{"formula": "Rh₃Ti₅", "sg": "Im3̄m", "xc": "LDA", "volume [Å³/atom]": 14.2}
{"formula": "Zr2Pd", "sg": "Fmmm", "xc": "r2SCAN", "volume [Å³/atom]": 20.0, "expt.": "Zr2Pd (I4/mmm): volume = 19.87 Å³/atom (diffraction)"}
{"formula": "Nb₂BaO₆", "sg": "C2/m", "xc": "HSE06", "volume [Å³/atom]": 15.6, "expt.": "Nb2BaO6 (P21/c): volume = 13.86 Å³/atom (diffraction)"}
{"formula": "MgCdS₂", "sg": "P4/mmm", "xc": "PBEsol", "volume [Å³/atom]": 18.7}
{"formula": "Ga₂Au₂GeO₆", "sg": "C2/m", "case": "P = 9 GPa", "xc": "HSE06", "volume [Å³/atom]": 12.0}
{"formula": "Ba2Al3Sn", "sg": "Pmm2", "xc": "PBEsol", "volume [Å³/atom]": 30.9}
{"formula": "Pt₅TiP", "sg": "P4/mmm", "xc": "PET-OMat-S (machine-learned potential)", "volume [Å³/atom]": 15.5}
{"formula": "Zn₂Pd₂MgBa", "sg": "P3̄m1", "case": "-0.5% (112̄0) biaxial strain", "xc": "HSE06", "volume [Å³/atom]": 21.9}
{"formula": "Rh₃Y₂Si", "sg": "R3̄m", "xc": "LDA", "volume [Å³/atom]": 16.5}
{"formula": "HfZr2S2Se4", "sg": "P3m1", "case": "-1.5% biaxial strain in the (0001) plane", "xc": "rev-vdW-DF2", "volume [Å³/atom]": 23.6}
{"formula": "Hg₂Zn₂SSeTe₂", "sg": "Fmm2", "xc": "r2SCAN", "volume [Å³/atom]": 27.9}
{"formula": "TiAs", "sg": "P6̄m2", "xc": "HSE06", "volume [Å³/atom]": 17.3}
{"formula": "ZrBaAsPO₈", "sg": "Cm", "case": "-2.4% (001) biaxial strain", "xc": "PBEsol", "volume [Å³/atom]": 14.9}
{"formula": "PdMg₅", "sg": "P4/mmm", "xc": "PBEsol", "volume [Å³/atom]": 20.1}
{"formula": "VMnIn", "sg": "I4mm", "xc": "PBEsol", "volume [Å³/atom]": 14.4}
{"formula": "In₂B₂PSb₃", "sg": "P3m1", "xc": "HSE06", "volume [Å³/atom]": 23.5}